First-principles data

1. Sn2SiGeO8 in Pm: SevenNet-0 (machine-learned potential) atomic volume 10.7 Å3/atom
2. Cs2NO8I in I-4m2, no. 119: PBE atomic volume 22.1 Å3/atom
3. CoGe2 in P-3m1, no. 164: MACE-MPA-0 (machine-learned potential) atomic volume 15.1 Å3/atom
4. Hf5ZrC3N3 in Cm, no. 8: MACE-MPA-0 (machine-learned potential) atomic volume 12.2 Å3/atom
5. ScGaAl2N4 in Cm, no. 8: MACE-MPA-0 (machine-learned potential) atomic volume 11.8 Å3/atom
6. Cd3SeS2 in Imm2: Stillinger-Weber (force field) atomic volume 25.8 Å3/atom
7. hexagonal diamond Sn in P63/mmc, no. 194: PBEsol atomic volume 34.7 Å3/atom; vs experiment: Sn (I41/amd): volume = 27.05 Å³/atom (diffraction)
8. TiSeTe in P3m1, no. 156: rev-vdW-DF2 atomic volume 25.0 Å3/atom
9. hexagonal close-packed Ru: PBE atomic volume 13.7 Å3/atom; vs experiment: volume = 13.57 Å³/atom (diffraction)
10. Th3ScAs4 in Pm-3m, no. 221: r2SCAN atomic volume 26.1 Å3/atom
11. fcc Ag: EAM (force field) atomic volume 17.1 Å3/atom; vs experiment: volume = 17.05 Å³/atom (293 K, diffraction)
12. NaMgVO4 in Cmcm, no. 63: CHGNet 0.3.0 (machine-learned potential) atomic volume 12.4 Å3/atom
13. HfMoO5 in Pm, no. 6: r2SCAN+rVV10 atomic volume 13.3 Å3/atom
14. ordered Na0.5Li0.5H in P4/mmm, no. 123: r2SCAN atomic volume 11.3 Å3/atom
15. fcc Ni: PBEsol atomic volume 10.4 Å3/atom; vs experiment: volume = 10.94 Å³/atom (293 K, diffraction)
16. Sr2TiSnO6 in Fm-3m, no. 225: LDA atomic volume 12.3 Å3/atom
17. GeP in C2/m, no. 12: PBE+D3(BJ) atomic volume 19.8 Å3/atom; vs experiment: volume = 20.75 Å³/atom (90 K, diffraction)
18. Pd2GaSb in Pmn21, no. 31: MACE-MPA-0 (machine-learned potential) atomic volume 18.2 Å3/atom
19. TlGaSe2 in I4/mcm, no. 140: MACE-MPA-0 (machine-learned potential) atomic volume 28.0 Å3/atom; vs experiment: volume = 26.01 Å³/atom (diffraction)
20. TiTaS2 in Imm2, no. 44: PET-MAD-S 1.6 (machine-learned potential) atomic volume 15.1 Å3/atom
21. Bi2TaNbO8 in Pm, no. 6: SevenNet-0 (machine-learned potential) atomic volume 14.8 Å3/atom
22. In2GaSb3 in Imm2, no. 44: PBEsol atomic volume 32.3 Å3/atom
23. GaAlNAs in P3m1: PET-MAD-S 1.6 (machine-learned potential) atomic volume 16.5 Å3/atom
24. ordered Zr0.5Ti0.5S2 in Cmmm, no. 65: MACE-MPA-0 (machine-learned potential) atomic volume 21.4 Å3/atom
25. TiSn3S4Se4 in R3m, no. 160: LDA atomic volume 23.1 Å3/atom
26. In2GaAlSb4 in I-42m, no. 121: optB86b-vdW atomic volume 32.4 Å3/atom
27. rhombohedral Bi2Se3 in R-3m: GFN1-xTB (tight binding) atomic volume 25.6 Å3/atom; vs experiment: volume = 28.38 Å³/atom (diffraction)
28. 2H-WTe2: rev-vdW-DF2 atomic volume 25.7 Å3/atom
29. TiNbCo6 in P4/mmm, no. 123: PBE atomic volume 11.9 Å3/atom
30. ZrTi2GeO8 in Pm, no. 6: r2SCAN atomic volume 17.2 Å3/atom
31. SrPdAuGe2 in F222, no. 22: PET-MAD-S 1.6 (machine-learned potential) atomic volume 20.5 Å3/atom
32. SiGe3As4O2 in P1: PBEsol atomic volume 20.7 Å3/atom